1. Ge<sub>3</sub>Si<sub>13</sub> (No. 1): DFT (r2SCAN) computed band gap 0.75 eV
2. BiGaIr₂S₆ (P2₁/m): hybrid DFT (HSE06) computed band gap 1.64 eV
3. Cd<sub>4</sub>BeSe<sub>5</sub> (cadmium beryllium selenide) (No. 82): GW (G₀W₀@r2SCAN) computed band gap 2.23 eV
4. MnNi5Rh4 (C2/m): DFT (r2SCAN) computed band gap 0.00 eV
5. CsK<sub>2</sub>PuI<sub>6</sub> (cesium potassium plutonium iodide) (No. 146): r2SCAN+rVV10 computed band gap 1.04 eV
6. LiSrVF<sub>6</sub> (lithium strontium vanadium fluoride) (No. 163): hybrid DFT (HSE06) computed band gap 3.72 eV
7. Ca2InGaS5 (Cmc21): hybrid DFT (HSE06) computed band gap 2.88 eV
8. CTA (CsTiO(AsO<sub>4</sub>)): hybrid DFT (HSE06) computed band gap 4.73 eV
9. La<sub>4</sub>FeSn intermetallic (No. 2): DFT (r2SCAN) computed band gap 0.00 eV
10. RbMnUSe<sub>3</sub> (rubidium manganese uranium selenide) (No. 63): hybrid DFT (HSE06) computed band gap 0.17 eV
11. Rb2MnBr6 (Fm-3m): hybrid DFT (HSE06) computed band gap 1.11 eV
12. IrIn<sub>3</sub> intermetallic (No. 62): DFT (r2SCAN) computed band gap 0.00 eV; vs experimental value: IrIn3 (P42/mnm): band gap = 0 eV (metallic, no gap)
13. CaPbCdO2Cl2 (Cm): DFT (r2SCAN) computed band gap 3.39 eV
14. half-Heusler MgPdSb (F-43m): DFT (r2SCAN) computed band gap 0.00 eV
15. NaMg<sub>2</sub>TiF<sub>8</sub> (sodium magnesium titanium fluoride) (No. 65): hybrid DFT (HSE06) computed band gap 3.35 eV
16. Na<sub>5</sub>MnI<sub>8</sub> (sodium manganese iodide) (No. 65): hybrid DFT (HSE06) computed band gap 0.57 eV